Within PBEsol, the (110) Mn2CoNi surface [P4/mmm] (film 6.1 angstroms in thickness) is found to have a work function of 4.73 eV.
Within PBE+D3(BJ), a free-standing 2D crystal of WMoSe4 [Pmmn] (number of layers: 1) is found to have an E_f of -0.51 eV atom⁻¹.
the (11-20) VNbN2 surface [P-6m2] (film 8.5 angstroms in thickness) was studied in PET-OMat-S (machine-learned potential), where its E_surf equals 2.55 J/m².
Within PBE, the (11-20) YScAl2N4 surface [R-3m] (film 7.8 angstroms in thickness) is found to have an E_vac − E_CBM of 2.61 eV.
A substitutional Bi impurity at the Te site (BiTe) in a sheet of GaTe (site fraction 1/18) was studied in PBE, where its length of lattice vector a equals 4.160 angstrom, its out-of-plane distance between the outermost atoms equals 5.241 angstrom, its mean dopant–neighbour distance over the 3 closest atoms equals 2.714 angstrom and its change in the in-plane area per atom equals 1.460 %.
Rb3Cr2Cl9 [P63/mmc] was studied in PBEsol, where its length of lattice vector a equals 6.940 angstrom and its c-axis length equals 17.66 angstrom. Experiment gives it a = 6.988, c = 17.633 Å (single crystal, 296 K, single-crystal X-ray diffraction).
TiTaNbC3 [P3m1] was studied in PW91, where its density of electronic states g(E) within roughly 0.4 eV on either side of the Fermi level equals 0.325 states/eV per atom.
the (010) MgZnO2 surface [C2/m] (film 6.0 angstroms in thickness) was studied in SevenNet-0 (machine-learned potential), where its E_surf equals 1.71 J/m².
Within PBE, Cd3ZnS2Se2 [P1] is found to have a length of lattice vector a of 4.176 angstrom, a length of lattice vector b of 7.287 angstrom and a c-axis length of 7.300 angstrom.
Within PBE+D3(BJ), neutral antisite Al on the P sublattice (AlP) in AlPS2Se2 [P-4] (supercell size: 24 atoms) is found to have a theoretical largest gap near EF of 1.700 eV and a theoretical occupied-unoccupied gap of 0.000 eV.
GaBi [P4/nmm] was studied in PBE, where its length of lattice vector a equals 4.688 angstrom, its c-axis length equals 5.012 angstrom, its density ρ equals 8.401 g/cm^3, its mean distance to the closest neighbouring atom equals 2.977 angstrom and its mean bond length at the Bi site for 4-fold coordination equals 2.977 angstrom.
the (100) SnGeSi surface [Ima2] (d_slab = 4.1 Å, hydrogen termination) was studied in PBEsol, where its theoretical band gap Eg equals 1.77 eV.